Q: What does DFT-PBEsol give for a Pt-on-Ti substitution (PtTi) in Ti3Sn in Pm-3m (1 out of 24)?
A: The near-Fermi-level density of states (DOS, window half-width ≈ 0.4 eV) is 1.421 states/eV per atom.

Q: What does HISS give for CaScPt2Ga2 in P-3m1?
A: The near-Fermi-level density of states (DOS, window half-width ≈ 0.4 eV) is 0.431 states/eV per atom.

Task: estimate the rev-vdW-DF2 result for a sheet of AgGaP2Se6 in P-31c (2 layers).
Answer: cleavage energy E_cl 0.29 J/m²

Q: What does r2SCAN+rVV10 give for Co6GaAl5 in Cmmm?
A: The atomic volume is 11.2 Å³ per atom.

Q: What does DFT (r2SCAN) give for ordered In2.5Ga0.5S4 in I-4?
A: The near-Fermi-level density of states (DOS, window half-width ≈ 0.4 eV) is 0.243 states/eV per atom.

Task: estimate the DFT (LDA) result for YScTa2Ir4Sb2P2 in Pm (remark: doubtful: it includes the strain energy of another functional's geometry).
Answer: YScTa2Ir4Sb4–YScTa2Ir4P4 mixing energy (Pm endmembers as reference) 38.82 meV/atom

Task: estimate the DFT (LDA) result for HfAuCuZn(110) surface in F-43m (4.5-Å-thick slab).
Answer: vacuum work function 4.51 eV

Task: estimate the DFT-PBEsol result for Ta2NbSi2 in P4/mbm.
Answer: K_0 217 GPa

Q: What does r2SCAN+SOC give for a neutral Ir antisite on the In site (IrIn) in IrZnIn2 in P6_3/mmc (32-atom host supercell)?
A: The near-Fermi-level density of states (DOS, window half-width ≈ 0.4 eV) is 0.331 states/eV per atom.

Experimentally, MoRh2 (ε, hexagonal, P63/mmc) has a band gap of 0 eV (a metal, no gap).
Q: What does DFT (r2SCAN) give for MoRh2 in P2_1/m?
A: The computed band gap is 0.00 eV.

Task: estimate the BEEF-vdW result for a Bi-on-Cu substitution (BiCu) in Ba2CuO3 in Immm (1 out of 5) (remark: doubtful: it includes the strain energy of another functional's geometry).
Answer: substitution energy 0.14 eV

Experiment gives Ba2YTaO6 (Fm-3m) a band gap of 4.6 eV (powder, diffuse reflectance).
Task: estimate the hybrid DFT (HSE06) result for tetragonal double perovskite Ba2YTaO6.
Answer: computed band gap 5.08 eV